Simulation summary

compound; space group; case; lab value; functional; remark; result
LaInHgS3; Cmcm; +1% uniaxial strain parallel to [100]; -; DFT (r2SCAN); -; "longest distance from In to its first shell of neighbours 3.263 Å; mean transverse strain -0.300 %"
Rb3KCu2As2; Pm; in the unit cell of Rb3KCu2P2; -; AM05; -; electron effective mass 0.35 m_e
ScPt2Au; P4/mmm; -; -; vdW-DF3-opt2; -; calculated band gap 0.00 eV
face-centered cubic wolfram; -; -; "W (Im-3m): longitudinal speed of sound 5.41 km/s (bulk (plate) velocity, drawn), transverse speed of sound 2910 m/s; W (phase not stated): Debye temperature 400 K (limit as T approaches 0 K)"; EAM (force field); doubtful: the cell is unstable against strain in DFT; "longitudinal speed of sound in a polycrystal 3.859 km/s; transverse speed of sound in a polycrystal 1.997 km/s; elastic Debye temperature 256.2 K"
ZrMn4In; F-43m; spins up-up-down-down; -; DFT (LDA); doubtful; magnetic moment 0.00 μB/atom
CaZrPb2O6; F-43m; in the unit cell of CaTiPb2O6; -; DFT (LDA); -; calculated band gap 3.04 eV
Mg3TaAu4; P4/mmm; -; -; hybrid DFT (HSE06); -; calculated band gap 0.00 eV
In4BP5; R3m; on the lattice of Ga4BP5; -; DFT (LDA); -; density of states within about 0.2 eV of the Fermi level 0.069 states/eV per atom
PbMgSe2; P4/mmm; -; -; MACE-MPA-0 (machine-learned potential); -; volume 23.4 Å³/atom
CCl2F2 (R-12); Fdd2; P = 4 GPa; -; DFT (LDA); -; calculated smallest direct gap 5.529 eV
Sc3MnPd4; P4/mmm; -; -; MS-PBEl; -; magnetic moment 0.44 μB/atom
SnS2 (tin(IV) sulfide); R-3m; (10-10) plane strained biaxially by +1.5%; unstrained SnS2 (CdI2 type, P-3m1): smallest direct gap 2.88 eV (single crystal, forbidden direct transitions, optical absorption); SCAN+rVV10; -; calculated smallest direct gap 1.943 eV
In3GaP3Sb; Cm; +3% uniaxial strain parallel to [010]; -; DFT (PBEsol); -; volume 26.4 Å³/atom
USb2 (uranium diantimonide); Pnma; -; USb2 (P4/nmm): ordered moment 1.88 μB (for U); PBEsol+SOC; -; "density of states within about 0.4 eV of the Fermi level 1.880 states/eV per atom; largest spin moment on one atom 1.650 μB; largest orbital moment on one atom, in size 2.773 μB"
Mn13Fe3; Amm2; -2.4% biaxial strain in the (100) plane; -; SevenNet-0 (machine-learned potential); -; "energy relative to the unstrained cell 5.701 meV/atom; mean in-plane stress, positive in tension -3.734 GPa"
LaAu2ZnGe; P4/nmm; -; -; mBEEF; doubtful; density of states within about 0.2 eV of the Fermi level 0.521 states/eV per atom